Measurements on the (100) surface of Cu (Fm-3m) find a work function of 4.65 eV (fcc, (100) face, UPS). We ran DFT (r2SCAN) on the (100) surface of Cu [Fm-3m] (16.1 Å slab, relaxed in the 1×1 cell, cut between atomic planes 1.79 Å apart) and found that its workfunction is 4.55 eV.
We ran rev-vdW-DF2 on the loss of one ligand from Hf(N(CH$_{3}$)$_{2}$)4* to form Hf(N(CH$_{3}$)$_{2}$)3* and N(CH$_{3}$)$_{2}$* on hafnium/nitrogen-terminated HfN(100) (remark: this method puts whole depositions too far uphill; the program warned about an electronic state) and found that its energy of reaction with all species adsorbed separately is -0.15 eV.
When reacted ClF3 (split into CH3Cl (with CH3 from the slab, with no bond to the surface), CH3F (with CH3 from the slab, with no bond to the surface) and 2 × F (on Si)) on α-cristobalite SiO$_{2}$(101) surface with 2.4 OSi(CH3)3 and 2.4 OH groups per nm² (coverage 0.61 per nm²) is calculated with r²SCAN on r²SCAN+rVV10 geometries (remark: one of several forms of this termination; other products may be lower), the vacuum-level shift upon adsorption (vs. the adsorbate-free surface) is 0.19 eV.
When one H2 molecule in amorphous phase of InGaZnO$_{4}$ (at one cell's lowest site, centred 2.06 Å from the nearest atom of the undisturbed glass, closest contact H to O 2.04 Å) is calculated with r²SCAN+rVV10 (remark: not checked against measurements; a learned potential made the glass; for the intact gas, which may also react with the glass), the solution energy (relative to the free gas, negative if bound) is 0.19 eV and the ZPE correction to E$_{sol}$ is 0.14 eV.
When the gas-phase dissociative ionization e⁻ + PMe2(OtBu) → PMe2 + OtBu⁺ (rearranged) + 2 e⁻ is calculated with ωB97M-V//ωB97X-D3(BJ) (remark: not checked against measurements), the thermochemical threshold at 0 K is 9.53 eV.
When H_i near the a-HfO$_{2}$/a-In$_{3}$GaZn$_{2}$O$_{8}$ interface (0.8 Å into the amorphous In3GaZn2O8 from interface 2, bonded to 1 O at charge +1, bonded to 1 In at charge -1, Fermi level at the VBM of amorphous In3GaZn2O8, against H2 molecules) is calculated with DFT (r2SCAN) (remark: one site in one model; not checked against measurements), the formation energy, charge state +1 is -2.08 eV and the formation energy, charge state -1 is 3.24 eV.
We ran harmonic transition-state theory on r²SCAN+rVV10//rev-vdW-DF2 on the reaction CH3OH* → CH3* + OH* on Si-terminated MnP-type RhSi(011) (axes b < a < c) (remark: the same calculation in rev-vdW-DF2 missed its lab check on barriers; a structure isn't fully relaxed) and found that its base-10 logarithm of the forward reaction rate constant in s⁻¹ at 200 °C is 2.8, its base-10 logarithm of the forward reaction rate constant in s⁻¹ at 300 °C is 4.7, its base-10 logarithm of the forward reaction rate constant in s⁻¹ at 400 °C is 6.0, its log10 of the reverse rate coefficient in s⁻¹ per surface site at 300 °C, for unit coverages of the reacting species is -12.5 and its reactive sticking coefficient at 300 °C (log10) is -2.9.
We ran r²SCAN+rVV10 on the reaction Ge-O + H2O → Ge-OH + H-O of one molecule with one Ge-O bond in amorphous GeO2 (lowest found in a search over such bonds) (remark: this method missed its lab check on reaction energies; a learned potential made the glass) and found that its ΔE$_{rxn}$ (vs. free molecule + empty glass, negative = favourable) is -0.90 eV.
We ran LAK on r²SCAN geometries on a Ga atom (with a share of the trapped electrons; neighbours O at 1.89, 1.92 and 1.94 Å; nearest metal Zn at 2.38 Å; 3.25 Å from the defect) at interstitial H (charge -1; as a hydroxyl; nearest metals Zn at 2.4 Å, Zn at 2.5 Å, Ga at 2.5 Å, Zn at 2.8 Å and In at 3.1 Å) in amorphous In-Ga-Zn-O (In:Ga:Zn = 1:3:2) (remark: such values missed their lab check; a learned potential made the glass; metals trap two of the electrons, and in HSE06 such forms are almost never as stable as charge +1; includes a lasting rearrangement of the glass) and found that its ⁷¹Ga quadrupolar coupling constant C_Q is -32.3 MHz and its EFG asymmetry parameter η is 0.15.
When the gas-phase oxidative addition Mo(CH2CHCH2)Cp(CO) + H2O → MoH(CH2CHCH2)Cp(OH)(CO) is calculated with PBE0-D3(BJ)//ωB97X-D3(BJ) (remark: the same calculation in ωB97M-V missed its lab check on transition metals' reaction enthalpies), the enthalpy change of the reaction at 298 K is -35.3 kJ/mol.
We ran r²SCAN+rVV10//rev-vdW-DF2 on CH$_{2}$CH* → CH$_{2}$C* + H* on the Si-terminated NiSi$_{2}$(111) surface (remark: the same calculation in rev-vdW-DF2 missed its lab check) and found that its activation energy from the adsorbed reactant is 1.56 eV.
When F on O's site in amorphous Ga2O3 (at an O site originally bonded to Ga at 1.86 Å, Ga at 1.86 Å, Ga at 1.91 Å) is calculated with hybrid DFT (HSE06) (remark: a learned potential made the glass; not checked against measurements; one site in one model; includes a lasting rearrangement of the glass), the transition level ε(+/−) measured down from the CBM is 0.38 eV.
When Ge:Hf$_{0.5}$Zr$_{0.5}$O$_{2}$ in the antipolar Pbca phase, 6.25 cation% Ge (clamped to the polar phase's (001) plane at -2% biaxial strain, in its own lowest orientation, one quasi-random Hf15Zr15Ge2O64 cell) is calculated with r²SCAN+rVV10, the effective CN of Ge is 5.7, the d$_{mean}$(Ge), bond length is 1.938 Å, the effective CN of Hf is 6.8, the d$_{mean}$(Hf), bond length is 2.122 Å, the effective CN of Zr is 6.8 and the d$_{mean}$(Zr), bond length is 2.134 Å.
We ran DD-r²SCAN on aluminum on the silicon site (AlSi) in tetragonal HfSiO$_{4}$ [#141] (net spin 2 μB at charge +1 and 1 μB at charge 0) (remark: the same atoms are lower as another defect; the carrier changes its orbital on the way; from an extrapolated curve; such barriers missed their lab check, and real ones can be far lower) and found that its ΔE$_{b}$ for hole capture, q = 0 (classical, from potential energy curves along the configuration coordinate) is 0.02 eV and its hole capture barrier from Marcus theory (initial charge state 0) is 0.02 eV.
We ran ωB97M-V//r²SCAN+rVV10 on the reaction SiH3(g) + H* → SiH4(g) (abstraction by a radical) at a surface Si atom on H-passivated Si(001)-(2×1) (2.36 nm² cell) (remark: not checked against measurements) and found that its adsorption energy of the reactant before it reacts (negative values mean binding) is -0.27 eV, its reaction energy ΔE, separated reactants → separated products is -0.48 eV, its E(adsorbed products) − E(separated reactants), before desorption is -0.77 eV and its energy cost of desorbing the gaseous product from the surface is 0.30 eV.
We ran DFT (r2SCAN) on H trapped at a vacancy of Ni in Ni2Al3 [P-3m1] (H next to 2 Al) (remark: rough, from a coarse k-mesh) and found that its V$_{rel}$ is -0.2 Å^3.
When the aqueous cleavage of the Sn-O bond of Sn(OH)3-OSn(OH)3 (a cluster model of SnO2) by H2PO4⁻ (3 further explicit waters, etchant at 1 mol/L, a path on which the metal first binds the new group) is calculated with ωB97M-V/C-PCM//B3LYP-D4 (remark: this method missed its lab check; includes the metal's uptake of water; the metal may hold too few waters; forms with a further bridge, which can be much lower, were left out), the reactant-complex free energy at 25 °C, referenced to the free reactants is -62.3 kJ/mol, the Gibbs free energy change at 25 °C from the separated reactants to transition state 1 (Sn-O bond-forming step) is -60.7 kJ/mol, the Gibbs free energy change from the separated reactants to the bond-intact intermediate bearing a new non-water ligand on the metal center at 25 °C is -118.9 kJ/mol, the Gibbs free energy of TS2 (Sn–O bond cleavage) relative to the separated reactants at 25 °C is -80.9 kJ/mol and the relative free energy of the product complex (PC) at 25 °C, with the sum of the isolated reactants set to zero is -83.2 kJ/mol.
When an O atom (bonded to 4 Zn at 1.91 to 2.05 Å) in amorphous oxide of In and Zn in the atomic ratio 1:3 (defect-free, quenched sample 4) is calculated with r²SCAN with semicore states (remark: such values missed their lab check; a learned potential made the glass; the sign means little, as η is near 1), the ¹⁷O quadrupole coupling C_Q (eQV_zz/h) is 2.69 MHz.
When the gas-phase oxidative addition Ir(MeCp) + CH4 → IrH(MeCp)(CH3) is calculated with transition-state theory with Eckart tunneling on CCSD(T)//ωB97X-D3(BJ) (remark: the same calculation in ωB97M-V missed its lab check on rates; a lower saddle may exist; one step's saddle wasn't found in DFT; needs a change of spin, so may be far slower; overstated, as the saddle lies below the reactants; may be far slower at low pressure; strong spin-orbit coupling is left out; its basis overbinds saddles with such heavy atoms, so the barrier is probably too low), the log10 of the high-pressure-limit rate constant (cm³ molecule⁻¹ s⁻¹) for the singlet pathway at 100 °C is -9.2, the log10 of the high-pressure-limit rate constant (cm³ molecule⁻¹ s⁻¹) for the singlet pathway at 200 °C is -9.2, the log10 of the high-pressure-limit rate constant (cm³ molecule⁻¹ s⁻¹) for the singlet pathway at 300 °C is -9.2 and the log10 of the high-pressure-limit rate constant (cm³ molecule⁻¹ s⁻¹) for the singlet pathway at 400 °C is -9.2.
When a cobalt interstitial defect ($\mathrm{Co_{i}}$) in Ge (in the growth that favours it most, with chemical potentials relative to the elements of -0.25 eV for Co) is calculated with r²SCAN with HSE06 band edges (remark: an unsure finite-size correction; a lower state may be missing; the defect may not keep this charge in a larger cell; not checked against measurements), the E$_{f}$(q = +2, E$_{F}$ = E$_{VBM}$) is 2.34 eV.
We ran LAK on orthorhombic Zr$_{2}$Ga$_{3}$ [#43] (r2SCAN structure, axes c < a < b) and found that its G/A (ballistic) across (001) is 0.483 ×10¹⁵ S/m², its G/A (ballistic) across (100) is 0.345 ×10¹⁵ S/m², its G/A (ballistic) across (010) is 0.317 ×10¹⁵ S/m², its G/A (ballistic) across (110) is 0.343 ×10¹⁵ S/m², its G/A (ballistic) across (101) is 0.449 ×10¹⁵ S/m² and its G/A (ballistic) across (011) is 0.464 ×10¹⁵ S/m².
We ran r²SCAN+rVV10 on isolated Li atom on defective free-standing ML 1H-MoSe$_{2}$ (one V_Se, upper Se sublayer) (where it lands from below) (remark: this method missed its lab check) and found that its z − z$_{mid}$, with z$_{mid}$ the mid-plane of the sheet is -3.16 Å.
We ran r²SCAN+rVV10 on rev-vdW-DF2 geometries on one Pd atom on free-standing monolayer 1H-NbS2 with one S vacancy in the upper face (remark: not checked against measurements; from below, a trap on the path costs more to leave; noisy, as this method makes the sheet falsely magnetic) and found that its penetration barrier from above, relative to the landing site is 2.12 eV and its crossing barrier from the lower face to the upper face, with the landed adatom as initial state is 1.68 eV.
We ran PBE0-D3(BJ)//ωB97X-D3(BJ) (ωB97X-V for some structures) on the reactant complex of the gas-phase oxidative addition Ru(cymene) + NH3 → RuH(cymene)(NH2) (triplet; cymene: p-cymene) (remark: not checked against measurements) and found that its relative enthalpy at 298 K (vs. separated reactants) is -96.2 kJ/mol.
When a surface Mg atom (bonded to 5 O, and to N of the adsorbate; level with the adsorbate-free surface's top heavy atom) beside intact adsorbed aniline on bare (100) face of MgO (coverage 0.71 per nm²) is calculated with r²SCAN+rVV10, the smallest bonded Mg–O distance is 2.11 Å, the d$_{max}$(Mg–O) is 2.15 Å and the magnesium–nitrogen bond distance to the adsorbate is 2.34 Å.
We ran DLPNO-CCSD(T)/CBS//B3LYP-D4 plus ωB97M-V/SMD solvation on the hydrolytic cleavage of the Si-Si bond of SiH$_{2}$F-SiH$_{3}$ in liquid water (cluster model for Si) (3 further explicit waters, in pure water, associative path) (remark: this method missed its lab check; in ωB97M-V/SMD it lies below a neighboring minimum, so is no barrier from that side) and found that its Gibbs free energy of the first transition state (Si-O bond formation and 2 H transfers) relative to the separated reactants at 25 °C is 78.5 kJ/mol.
We ran rev-vdW-DF2 on Ni(CH3CH(CH3)NC(CH2)NCH(CH3)CH3) adsorbed on Ni/Si-terminated NiSi(111) and found that its nearest surface Si distance from adsorbate Ni is 2.22 Å, its nearest surface Si distance from adsorbate C is 2.03 Å, its nearest surface Si distance from adsorbate N is 1.75 Å, its maximum C-C bond length within the adsorbate is 1.53 Å, its maximum C-N bond length within the adsorbate is 1.50 Å and its d_Ni–N of the adsorbed species is 2.00 Å.
When an Al atom (bonded to 8 Ti at 2.66 to 2.78 Å and 1 La at 3.31 Å; bonded to the added La; 0.4 Å into the electrode from the electrode's outer plane) at La on Hf's site (2.8 Å into the monoclinic HfO2(001) from the electrode's outer plane) in a stack of m-HfO$_{2}$(001) between two Ti$_{3}$AlC(001) contacts is calculated with r²SCAN ΔSCF (remark: atoms' shifts narrowly missed their lab check; one small model of the interface; the stack's own moments are left out; the frozen core made Al's shifts 12% off in test molecules), the Al 2p XPS chemical shift from the mean line of the electrode interior in the defect-free stack is -0.66 eV.
We ran DFT-PBEsol on interfacial Al in the Cu(111)/Ti-TiN(111) coincidence interface (Ti-terminated TiN) (one solute atom per 0.66 nm², matched at 4:3 surface cells, rotated by 30°, TiN strained by -2.4% and -2.4%) (remark: the same calculation in r2SCAN missed its lab check; an idealized interface, with no sites tried inside the TiN; the conductor would break within itself first) and found that its Rice-Wang strengthening energy per solute atom (positive = strengthening, negative = embrittling), solute remaining on the Cu surface is -0.06 eV.
When a lone Mo adatom on stepped Al(111) at the B step (triangular microfacet) is calculated with r²SCAN+rVV10 (remark: the adatom is metastable, as it's lower once it enters or rearranges the surface; functionals disagree on its spin), the first-neighbour Al distance at the step foot is 2.47 Å and the absolute Hirshfeld spin magnetic moment at the base of the step is 1.26 Bohr magnetons.
We ran optB88-vdW//rev-vdW-DF2 on MoOCl3 adsorbed on Mo(110) precovered with 5.3 O per nm² (1.12 nm² cell) (remark: the same calculation in rev-vdW-DF2 missed its lab check on clean surfaces; it may split as it lands; an adsorbed state may be short-lived) and found that its change in E$_{ads}$ with respect to the pristine surface (positive = less strongly bound) is 1.07 eV.
We ran CCSD(T)//ωB97X-D3(BJ) on the gas-phase dissociative electron attachment e⁻ + HfCl(OH) → Hf(OH) + Cl⁻ (remark: not checked against measurements; the spin-orbit correction may lower a closed shell slightly too much) and found that its thermochemical threshold at 0 K is 1.67 eV.